At the WC level, MgCd2Sb2 (space group P-3m1) (keeping the MgCd2As2 lattice) shows a calculated band gap of 0.00 eV.
At the PBEsol level, Zr4PN3 (space group Pm-3m) shows a speed of sound (longitudinal, polycrystalline) of 7.601 km s⁻¹, an aggregate shear-wave velocity VS of 4.402 km s⁻¹ and a Debye temperature (elastic) of 611.7 K.
According to PET-MAD-S 1.6 (machine-learned potential), TiTa2Si6 (space group C222) has a lowest zone-center optical phonon frequency (negative if imaginary) of 127.4 cm^-1.
According to PBEsol, VPd3Au2 (space group Cmmm) (remark: not the ground state) has a lowest zone-center optical phonon frequency (negative if imaginary) of 92.46 cm^-1.
According to HISS, YPdP (space group P6_3/mmc) (+3% equibiaxial strain in (0001)) has a lowest zone-center optical phonon frequency (negative if imaginary) of -34.53 cm^-1.
In the lab, VIr3 (Pm-3m) shows a volume of 13.85 Å³/atom (diffraction). According to CHGNet 0.3.0 (machine-learned potential), L12 VIr3 has an average volume per atom of 14.1 Å^3/atom.
According to r2SCAN+D4, NaO2Cl (space group Cmcm) has an average volume per atom of 14.7 Å^3/atom.
According to r2SCAN+SOC, Ti3W5 (space group Pmm2) has an average volume per atom of 16.2 Å^3/atom.